Computed values

When Nb₃TaLi₄O₁₂ in R3, rhombohedral is calculated with r²SCAN, the Li-projected ⟨ωph⟩ is 332 cm^-1, the Ta-projected ⟨ωph⟩ is 175 cm^-1, the Nb-projected ⟨ωph⟩ is 250 cm^-1 and the O-projected ⟨ωph⟩ is 436 cm^-1.
When holes in the valence band of K₂ZrI₆O₁₈ in R-3, rhombohedral is calculated with r²SCAN + SOC, the S at carrier concentration 1e+18 cm⁻³ and T = 600 K is 725 μV K⁻¹, the S at carrier concentration 1e+19 cm⁻³ and T = 600 K is 527 μV K⁻¹, the S at carrier concentration 1e+20 cm⁻³ and T = 600 K is 329 μV K⁻¹ and the S at carrier concentration 1e+21 cm⁻³ and T = 600 K is 134 μV K⁻¹.
We ran r²SCAN+rVV10 on LaAsTe in Pnma, orthorhombic and found that its La-projected ⟨ωph⟩ is 114 cm^-1, its As-projected ⟨ωph⟩ is 138 cm^-1 and its Te-projected ⟨ωph⟩ is 103 cm^-1.
We ran r²SCAN on GeSe₂O₆ in Pa-3, cubic and found that its computed bandgap is 4.0 eV. When GeSe2O6 (P21/c) is measured, the band gap is 5.27 eV (powder, optical diffuse reflectance).
When electron transport in GaLi₅S₄ in P2₁/m, monoclinic is calculated with HSE06 + SOC, the S at carrier concentration 1e+18 cm⁻³ and T = 300 K is -422 μV K⁻¹, the S at carrier concentration 1e+19 cm⁻³ and T = 300 K is -230 μV K⁻¹, the S at carrier concentration 1e+20 cm⁻³ and T = 300 K is -79 μV K⁻¹ and the S at carrier concentration 1e+21 cm⁻³ and T = 300 K is -38 μV K⁻¹.
We ran r²SCAN on AlAg₆F₁₂ in R-3, rhombohedral and found that its √⟨u²⟩ per Cartesian component for Ag at 0 K is 0.045 Å, its √⟨u²⟩ per Cartesian component for Al at 0 K is 0.049 Å and its √⟨u²⟩ per Cartesian component for F at 0 K is 0.075 Å.
When SnHgCu₂Te₄ in I-42m, tetragonal is calculated with HSE06 + SOC, the Seebeck coefficient S (undoped, DOS scattering, 300 K) is -175 μV K⁻¹, the Seebeck coefficient S (undoped, DOS scattering, 600 K) is -170 μV K⁻¹ and the Seebeck coefficient S (undoped, DOS scattering, 900 K) is -144 μV K⁻¹.
We ran r²SCAN on BaB₄Se₇ in Pmn2₁, orthorhombic (T = 600 K) and found that its lattice thermal conductivity κL is 1.8 W/m-K, its isotopically pure lattice thermal conductivity is 1.9 W/m-K, its κL at 100 nm grain size is 1.5 W/m-K, its lattice thermal diffusivity αL is 0.93 mm²/s, its isochoric heat capacity per unit volume is 1.97 MJ/(m³ K) and its heat-capacity-weighted mean anharmonic linewidth relative to frequency (%) is 2.0.
We ran r²SCAN on InIr₂Ta₂Sb in I-42d, tetragonal (T = 600 K) and found that its median phonon mean free path for heat conduction is 34 nm, its median phonon group velocity (heat-carrying modes) is 2.3 km s⁻¹ and its median phonon lifetime (heat-carrying modes) is 11 ps.
When K₄RuN₆O₁₂ in R-3, rhombohedral is calculated with r²SCAN, the phonon free energy Fph(50 K) is 87 meV per atom, the phonon free energy Fph(100 K) is 84 meV per atom, the phonon free energy Fph(200 K) is 71 meV per atom, the phonon free energy Fph(298 K) is 51 meV per atom, the phonon free energy Fph(600 K) is -45 meV per atom and the phonon free energy Fph(1000 K) is -222 meV per atom.
We ran r²SCAN+U on Ni2CoTeO6 in R3 (remark: without LO-TO splitting) and found that its ω_max(Γ) is 674 cm^-1.
When electron transport in orthorhombic PbBr₂ is calculated with r²SCAN + SOC, the S at carrier concentration 1e+18 cm⁻³ and T = 300 K is -696 μV K⁻¹, the S at carrier concentration 1e+19 cm⁻³ and T = 300 K is -498 μV K⁻¹, the S at carrier concentration 1e+20 cm⁻³ and T = 300 K is -300 μV K⁻¹ and the S at carrier concentration 1e+21 cm⁻³ and T = 300 K is -110 μV K⁻¹.
When NiAs-type NiTe in P63/mmc is calculated with r²SCAN, the phonon free energy Fph(50 K) is 22 meV per atom, the phonon free energy Fph(100 K) is 17 meV per atom, the phonon free energy Fph(200 K) is -7 meV per atom, the phonon free energy Fph(298 K) is -43 meV per atom, the phonon free energy Fph(600 K) is -197 meV per atom and the phonon free energy Fph(1000 K) is -462 meV per atom.
We ran r²SCAN+rVV10 on NdPdBi in F-43m (at 300 K) and found that its 50% thermal conductivity accumulation frequency is 53 cm^-1 and its 90% thermal conductivity accumulation frequency is 98 cm^-1.
We ran r²SCAN on Ta₂BaO₆ in P-31m, trigonal (T = 300 K) and found that its grain-interior phonon thermal conductivity parallel to a at 100 nm grain size is 3.3 W/m-K, its b-axis κph within one 100 nm crystallite is 3.3 W/m-K and its c-axis κph within one 100 nm crystallite is 1.4 W/m-K.
When perovskite VKF₃ in Pm-3m, cubic is calculated with r²SCAN+U and HSE06, the high-frequency dielectric constant is 2.23, the phonon contribution to the static permittivity is 4.84, the real part of the refractive index is 1.49, the birefringence δ is 0.000, the below-bandgap Fresnel reflectance is 0.039 and the electronic dipole polarizability is 4.93 Å³ per formula unit.